β-N4Si3, -1.5% uniaxial strain parallel to [0001]
functional: DFT-PBEsol
mean transverse normal strain: 0.288 %

AsGa4PSb2 in Pm, no. 6
functional: DFT-PBE
Debye characteristic temperature from elastic data: 287.1 K

tungsten molybdenum rhenium sulfide W2MoReS8 in Cm, no. 8, biaxially strained by +1% in the (100) plane
functional: PBE+D3(BJ)
volume: 18 Å3/atom

Hg7S2Se5 in R3m, no. 160
functional: DFT-PBE
E_f: -0.2 eV per atom

alpha-PbO2-type F2Zn
functional: revPBE
theoretical direct band gap: 3.637 eV
experiment: F2Zn (P42/mnm): band gap = 7.0 eV

strontium hafnium lead oxide Sr2HfPbO6 in I4/m, no. 87
functional: DFT-HSE06
theoretical direct band gap: 4.005 eV

Lu-Au-Hg compound Lu6AuHg in Pm-3, no. 200
functional: PET-MAD-S 1.6 (machine-learned potential)
E_f: -0.2 eV per atom

Co-Pt-Cu compound CoPtCu in P3m1, no. 156, biaxially strained by +1.6% in the (0001) plane
functional: DFT-PBEsol
magnetic moment: 0.7 Bohr magnetons per atom

rubidium potassium chloride Rb2K3Cl5 in C2/m, no. 12, biaxially strained by +2.4% in the (010) plane
functional: SevenNet-0 (machine-learned potential)
total energy per atom referenced to zero strain: 2.302 meV/atom
half-trace of the in-plane stress tensor (compression negative): 0.474 GPa

Cs2RbAgF6 in Fm-3m
functional: DFT-r2SCAN
near-Fermi-level density of states (DOS, window half-width ≈ 0.2 eV): 1.001 states/eV per atom

cobalt niobium oxide CoNbO4 in C2/m, no. 12
functional: PBE+U
maximum spin magnetic moment on a single atom: 0.000 μB

Mn-Co-Pt compound Mn5Co3Pt2 in P4/mmm, no. 123
functional: rev-vdW-DF2
near-Fermi-level density of states (DOS, window half-width ≈ 0.2 eV): 0.859 states/eV per atom
near-EF spin polarization: 55.28 %
maximum spin magnetic moment on a single atom: 3.691 μB

Co-Al compound CoAl4 in Ccce, no. 68
functional: DFT-PBEsol
density ρ: 3.428 g/cm^3
average nearest-neighbor distance: 2.384 Å
a-axis length: 5.446 Å
lattice constant b: 10.88 Å
c-axis lattice parameter: 5.456 Å
average nearest-neighbor distance at the 8-coordinate Co site: 2.396 Å

cobalt nickel antimonide CoNiSb6 in C2/m, no. 12, biaxially strained by +1% in the (001) plane
functional: DFT-PBEsol
theoretical energy gap: 0.0 eV

gallium telluride GaTe in R3m, no. 160
functional: rev-vdW-DF2
incompressibility: 24 GPa
experiment: GaTe (C2/m): bulk modulus = 30 GPa (lattice constants under pressure)

strontium calcium aluminum oxide SrCaAl2O6 in P4/mmm, no. 123, +1.5% uniaxial strain parallel to [001]
functional: LDA (VWN)
near-Fermi-level density of states (DOS, window half-width ≈ 0.2 eV): 0.647 states/eV per atom